rhombohedral Pt3Pb2TeS (space group R3m, No. 160) by PET-OMAD-S (machine-learned potential) (remark: doubtful: it relaxed to a cell whose proportions differ from the given one's by over 8%) → C44 22.04 GPa
Ba3Sr3Pb2S2 (space group P-4m2) by PET-OMat-S (machine-learned potential) (remark: without LO-TO splitting) → highest-frequency Γ mode without LO–TO splitting 266 cm⁻¹
trigonal ordered In0.75Ga0.25Se (space group P3m1, No. 156), (0001) biaxial strain, ε = -0.5% by HSE06@PBE → calculated min. direct gap 1.020 eV
trigonal FePtNi (space group P3m1, No. 156), (0001) biaxial strain, ε = +2% by SevenNet-l3i5 (machine-learned potential) → average volume per atom 13 A^3/atom
monoclinic RuCo2Cu (space group Cm, No. 8), (100) biaxial strain, ε = +3% by DFT (PBE) → average volume per atom 13 A^3/atom
hexagonal Fe3Pd (space group P-6m2, No. 187) by r2SCAN meta-GGA → average DOS within approximately ±0.2 eV of the Fermi level 0.902 states/eV per atom, ⟨vF⟩ 2.795 10⁵ m/s, spin polarization around the Fermi energy -71.25 %, largest atomic spin magnetic moment 2.863 μ_B
hexagonal InC6 (space group P6/mmm, No. 191) by PET-OMat-S (machine-learned potential) → E_f 0.1 eV per atom
SnSiS4 (space group I-4) by DFT (PBEsol) → hole eff. mass (directional harmonic avg.) 0.766 m_e, shear modulus (VRH average) 12.18 GPa, Hill-averaged Young's modulus 30.14 GPa, C11 36.08 GPa, C12 -0.38 GPa
Ag2SiO3 (space group Cmcm) by DFT (PBE) → average volume per atom 15 A^3/atom [experiment: Ag2SiO3 (P212121): volume 13.35 Å³/atom (diffraction)]
CdZnSnGeO6 (space group R3), +3.6% shear strain between [0001] and [1-100] by DFT (PBE) → CBM effective mass 0.19 m_e
cubic LaRu4P12 (space group Im-3, No. 204) by r2SCAN+D3(BJ)-ATM → average DOS within approximately ±0.4 eV of the Fermi level 0.198 states/eV per atom
tetragonal Ga2Ta3 (space group P4/mbm, No. 127) by DFT (PBEsol) → E_f -0.3 eV per atom
wurtzite gallium(III) phosphide by PBE0@PBE → calculated min. direct gap 2.697 eV [experiment: GaP (wurtzite, P63mc): band gap 2.13 eV (nanostructure, 4 K)]
tetragonal Pt8In2P (space group P4/mmm, No. 123) by DFT (PBE) → E_f -0.4 eV per atom
rhombohedral manganese metagermanate (space group R3c, No. 161) by mBJ (remark: not the ground state) → net magnetization 1.0 μB/atom
ferroelectric sodium nitrite, -0.8% axial strain in the [001] direction by HSE06@PBE → calculated bandgap energy 4.4 eV [experiment: unstrained NaNO2 (Imm2): optical gap 3.14 eV (single crystal, 298 K, approximate, optical absorption edge)]
SnGe3Si2P8 (space group Pm) by DFT (PBEsol) → mean distance between the P site and its first-shell neighbors 2.320 Å
beta-Ti3Au (space group Pm-3n, No. 223) by rVV10 → average volume per atom 17 A^3/atom [experiment: volume 16.54 Å³/atom (diffraction)]
In4NP2Sb (space group P-4m2) by LAK (remark: doubtful: it includes the strain energy of another functional's geometry) → E_f -0.2 eV per atom
orthorhombic CuCrF5 (space group Pnma, No. 62) by r2SCAN meta-GGA → net magnetization 0.6 μB/atom
trigonal ordered GaTe0.25Se0.5S0.25 (space group P3m1, No. 156), P3m1 ordering, 0% unlike pairs by PBE+D4 → calculated bandgap energy 0.5 eV
ScInN2 (space group R-3m) by PW91 → average volume per atom 12 A^3/atom
trigonal CuZnSSe (space group P3m1, No. 156), (10-10) biaxial strain, ε∥ = +2%, ε⊥ = 0 by WC → average DOS within approximately ±0.2 eV of the Fermi level 0.507 states/eV per atom, ⟨vF⟩ 3.699 10⁵ m/s
WSnSe4, sheet by DFT (PBE) (remark: doubtful: it includes the strain energy of another functional's geometry) → E_f -0.3 eV per atom
AlSb, sheet, +1.5% uniaxial strain in its plane, at right angles to a shortest lattice vector by DFT (PBEsol) (remark: doubtful) → E_strain -0.785 meV atom⁻¹
Mo2GaC MAX phase (space group P63/mmc, No. 194) by DFT (PBE) → E_f -0.2 eV per atom
monoclinic ordered In2S1.5Te1.5 (space group C2/m, No. 12), at 3 GPa by PBE+D3(BJ) → average DOS within approximately ±0.2 eV of the Fermi level 0.202 states/eV per atom
MgZn7O8 (space group Pm), +0.8% uniaxial strain along [010] by DFT (PBE) → CBM effective mass 0.17 m_e
rock-salt cadmium(II) oxide by DFT (PBEsol) → average DOS within approximately ±0.2 eV of the Fermi level 0.238 states/eV per atom, ⟨vF⟩ 2.299 10⁵ m/s
GeBi2Te4, 2D slab by DFT-LDA (remark: doubtful) → E_vac − E_CBM 5.0 eV
trigonal Si3CGe2 (space group P3m1, No. 156), (0001) biaxial strain, ε = -4.5% by DFT (PBEsol) → average DOS within approximately ±0.2 eV of the Fermi level 0.251 states/eV per atom, E_strain 38.35 meV atom⁻¹, avg. in-plane stress (+ = tension) -6.845 GPa
monoclinic ordered TiSi0.75Ge0.25 (space group P2/m, No. 10) by PET-OMat-S (machine-learned potential) (remark: without LO-TO splitting) → highest-frequency Γ mode without LO–TO splitting 373 cm⁻¹